DFT results

ThCu2Sn2 in P4/nmm, -2% biaxial strain in the (001) plane by DFT-PBEsol → density of states within about 0.2 eV of the Fermi energy 0.263 states/eV per atom, E_strained − E_unstrained 6.981 meV per atom, mean in-plane stress (negative in compression) -2.945 GPa
rhombohedral CuCrNI in #160, at 4 GPa by DFT (LDA) (remark: not the ground state) → magnetization M 0.75 μ_B/atom
rhombohedral InGaZnO4 (IGZO) in #160, (0001) biaxial strain, ε = -1% by HSEsol → theoretical Eg (direct) 2.894 eV [experiment: unstrained InGaZnO4 (R-3m): band gap = 3.5 eV (single crystal)]
B2 MgAg in #221, at 12 GPa by SCAN → density of states within about 0.2 eV of the Fermi energy 0.246 states/eV per atom, mean carrier speed at the Fermi energy 13.76 10⁵ m/s
MgLa2TiO6 in P21/c, +2% uniaxial strain along [100] by MACE-MPA-0+D3(BJ) (machine-learned potential) → volume 12.3 Å³ per atom [experiment: unstrained MgLa2TiO6 (P21/c): volume = 12.10 Å³/atom (diffraction)]
cubic perovskite barium zirconate, (110) biaxial strain, ε = +2.4% by DFT-PBE → volume 15.6 Å³ per atom [experiment: unstrained BaZrO3 (Pm-3m): volume = 14.73 Å³/atom (diffraction)]
Ba2HfZrO6 in P4/mmm by SevenNet-0 (machine-learned potential) → ΔEf -3.35 eV/atom
MgSb2O6 in P-421m by MACE-MPA-0 (machine-learned potential) → K0 142 GPa
tetragonal Pb2SnTiO6 in #99, initial symmetry P4mm by DFT-r2SCAN (remark: doubtful: it includes the strain energy of another functional's geometry) → ΔEf -2.05 eV/atom
trigonal GaAl2PAs2 in #156 by GW (G0W0@PBE) → theoretical VBM–CBM gap 1.87 eV
rhombohedral Pt3NiAl4 in #146, (0001) biaxial strain, ε = +2.4% by MACE-MPA-0 (machine-learned potential) → volume 14.6 Å³ per atom
trigonal GaAl2As2Bi in #156, in the unit cell of GaAl2As2Sb by PBEsol+D3(BJ) → density of states within about 0.2 eV of the Fermi energy 0.040 states/eV per atom
Ta2O5 in C2/m, -0.8% uniaxial strain along [010] by DFT-PBEsol → volume 18.1 Å³ per atom [experiment: unstrained Ta2O5 (Pmmm): volume = 12.73 Å³/atom (diffraction)]
trigonal ScInGaN3 in #156, +0.75% uniaxial deformation along [1-100] by DFT-PBE → lattice parameter along the a axis 3.445 angstrom, unit-cell parameter c 8.344 angstrom, volumetric mass density 5.286 g/cm^3, average nearest-neighbour interatomic distance 2.049 angstrom, shortest In–X distance (X in the first shell) 2.139 angstrom, longest In–neighbour distance in the first coordination sphere 2.193 angstrom
trigonal Ge5C in #156 by LAK → ΔEf 0.46 eV/atom
monoclinic Ni3Sn4 in #12, (100) biaxial strain, ε = -3% by DFT-PBEsol → theoretical VBM–CBM gap 0.00 eV [experiment: unstrained Ni3Sn4 (C2/m): band gap = 0 eV (metallic, no gap)]
hexagonal Pd2Cd in #194 by DFT-PBEsol → volume 16.8 Å³ per atom
rhombohedral BiScSTe2 in #160 by DFT (LDA) (remark: doubtful: it includes the strain energy of another functional's geometry) → ΔEf -0.93 eV/atom
Al2SbAs in P-4m2 by PET-OMAD-S (machine-learned potential) → ΔEf -0.25 eV/atom
rhombohedral SrAl2B2S7 in #155 by MACE-MPA-0 (machine-learned potential) → lowest zone-center optical phonon frequency (negative if imaginary) -97.26 cm⁻¹
wurtzite AlN in P63mc by MEAM (force field) → elastic tensor component C44 69.19 GPa [experiment: C44 = 120 GPa (wurtzite, 300 K)]
tetragonal WO3 (tungsten trioxide) in #129 by PET-MAD-S 1.6 (machine-learned potential) (remark: without LO-TO splitting) → ω_max(Γ) 1023 cm⁻¹
trigonal ScBiAl2O6 in #164 by DFT-PBEsol → theoretical Eg (direct) 2.383 eV
tetragonal SrLaScO4 in #107 by DFT-PBEsol → theoretical VBM–CBM gap 3.29 eV
cubic AgAu2In in #216 by PET-MAD-S 1.6 (machine-learned potential) → ΔEf -0.06 eV/atom
rhombohedral Al2PSb in #160, at 1 GPa by DFT-PBE → lattice parameter along the a axis 4.117 angstrom, unit-cell parameter c 20.29 angstrom, volumetric mass density 3.457 g/cm^3, average nearest-neighbour interatomic distance 2.456 angstrom, shortest Sb–X distance (X in the first shell) 2.595 angstrom, longest Sb–neighbour distance in the first coordination sphere 2.662 angstrom
orthorhombic Al3PAs2 in #44, +1% uniaxial deformation along [010] by DFT-PBEsol → hole effective mass (harmonic mean over directions) 0.269 m₀, E_strained − E_unstrained 0.746 meV per atom, σ (uniaxial, tension positive) 1.083 GPa
trigonal MgZnO2 in #156, +1.5% uniaxial deformation along [0001] by DFT-PBEsol → static k value 7.6
monoclinic YSc2InN4 in #10 by DFT-PBEsol → volume 12.3 Å³ per atom
cubic GeNiSi in #216, in the unit cell of CoNiSi by PET-OMat-S (machine-learned potential) (remark: without LO-TO splitting) → ω_max(Γ) 328 cm⁻¹
GeBi2S2Te2, sheet, +0.8% uniaxial strain in its plane, at right angles to a shortest lattice vector by WC (remark: doubtful) → valence band maximum below the vacuum level 5.46 eV
monoclinic NbV3S8 in #12 by DFT-PBEsol → ΔEf -0.88 eV/atom